Computed values

Task: estimate the MACE-MPA-0 (machine-learned potential) result for NbMo7N8 in P3m1.
Answer: V/N 10.1 Å³/atom

Task: estimate the optB88-vdW result for BiVAs₂Br₂ in Pmm2.
Answer: V/N 28.8 Å³/atom

Q: What does PBE+D3(BJ) give for MoSSe in P6₃mc (+0.8% uniaxial deformation along [11̄00])?
A: The min. optical phonon freq. at Γ (imag. as negative) is 32.85 cm⁻¹.

Q: What does r2SCAN meta-GGA give for AuIn₄ in Ccce ((010)-plane biaxial strain: -1%)?
A: The V/N is 24.8 Å³/atom.

Q: What does EAM (force field) give for CuZr in Pm3̄m (+1% uniaxial deformation along [110])?
A: The V/N is 16.8 Å³/atom.

Task: estimate the DFT (PBEsol) result for D022 TaAl3 in I4/mmm.
Answer: V/N 15.6 Å³/atom
Measurements on it find a volume of 15.75 Å³/atom (293 K, diffraction).

Q: What does HSE06 hybrid DFT give for HgGaSSe in P6̄m2 (keeping the InGaSSe lattice)?
A: The calculated E_gap is 0.66 eV.

Task: estimate the rev-vdW-DF2 result for GeZnO2 in P3m1 (remark: doubtful: the gap is so narrow that the bands may be inverted).
Answer: direction-averaged hole mass mh (harmonic mean) 0.750 mₑ

Q: What does DFT (PBEsol) give for ordered GaSb₀.₇₅P₀.₂₅ in P4̄3m ((001)-plane biaxial strain: +1%)?
A: The V/N is 26.4 Å³/atom.

Task: estimate the PBE0 result for Sc₂LaAlO₆ in R3.
Answer: calculated E_gap 6.57 eV

Q: What does DFT (PBEsol) give for simple cubic elemental antimony (P = 1.5 GPa)?
A: The average DOS within approximately ±0.2 eV of the Fermi level is 0.467 states/eV per atom and the mean Fermi speed is 16.33 10⁵ m/s.

Task: estimate the DFT (PBE) result for MgRu₆As₂P₂ in Amm2 ((001)-plane biaxial strain: +1%).
Answer: unit cell dimension a 3.672 Å, lattice parameter b 7.133 Å, c 12.34 Å, volumetric mass density 8.657 g cm⁻³, nearest-neighbor distance averaged over all atoms 2.444 Å and shortest center-to-vertex distance in the Mg coordination polyhedron 2.829 Å